r2SCAN meta-GGA gives Li3Ni2Sb2 (I-42d) an average volume per atom of 15.2 Å3/atom.
HSE06 hybrid DFT gives Li2SrSnS4 (I-42m) a calculated VBM–CBM gap of 3.65 eV. Measurements on it find a band gap of 3.1 eV (powder, optical absorption edge).
r2SCAN+U gives LiCoMnF6 (P4_2nm) a FM stabilisation energy against the most favourable competing order of -18 meV per magnetic atom.
r2SCAN meta-GGA predicts that MgMn2Co4Zn (P4/mmm) has a mass per unit volume of 7.38 g/cm3, a crystal binding energy relative to isolated atoms of 3.48 eV per atom and a DOS at the Fermi level of 0.86 per eV per atom.
r2SCAN+rVV10 gives Pd2HgSb2 (P6_3/mmc) a ΔHf of -0.24 eV per atom.
r2SCAN meta-GGA predicts that Mn2Co4SnGe (R-3m) has a magnetic moment of 1.27 μB per atom.
r2SCAN+D4 with independent particles and HSE06's gap, at long wavelengths predicts that (C4H6O2)(Br2) (P-1) (gap: HSE06, wavelength: 589, thickness: 500) has a zero-frequency IPA refractive index n(0) of 1.84 and an IPA birefringence Δn(0) in the static limit of 0.666.
DFT (PBE) gives BaPtP (P2_13) a mass per unit volume of 8.40 g/cm3, an energy relative to competing phases of -197 meV/atom, a crystal binding energy relative to isolated atoms of 4.76 eV per atom and a DOS at the Fermi level of 0.32 per eV per atom.
DFT (PBE) predicts that Zr3Ni3Bi4 (I-43d) (no spin) has a ΔHf of -0.34 eV per atom.
r2SCAN meta-GGA predicts that CsCo2ClF5 (Cc) has an average volume per atom of 17.0 Å3/atom.
r2SCAN meta-GGA gives RuOsB2 (Imm2) a ΔHf of -0.29 eV per atom.
r2SCAN meta-GGA predicts that CsLaMgTe2S (Cmcm) has a calculated smallest direct gap of 2.25 eV.
r2SCAN meta-GGA gives Sc3Ni2CuAl3 (P-6) a magnetic moment of 0.00 μB per atom.
DFT (PBE) gives BaHfN2 (I-42d) an average volume per atom of 19.5 Å3/atom.
an optimally tuned hybrid with spin-orbit coupling gives Rb2TiO3 (rubidium metatitanate) (Cmce) a calculated VBM–CBM gap of 6.86 eV.
r2SCAN meta-GGA gives MnGa3 (Pm-3m) an average volume per atom of 15.7 Å3/atom.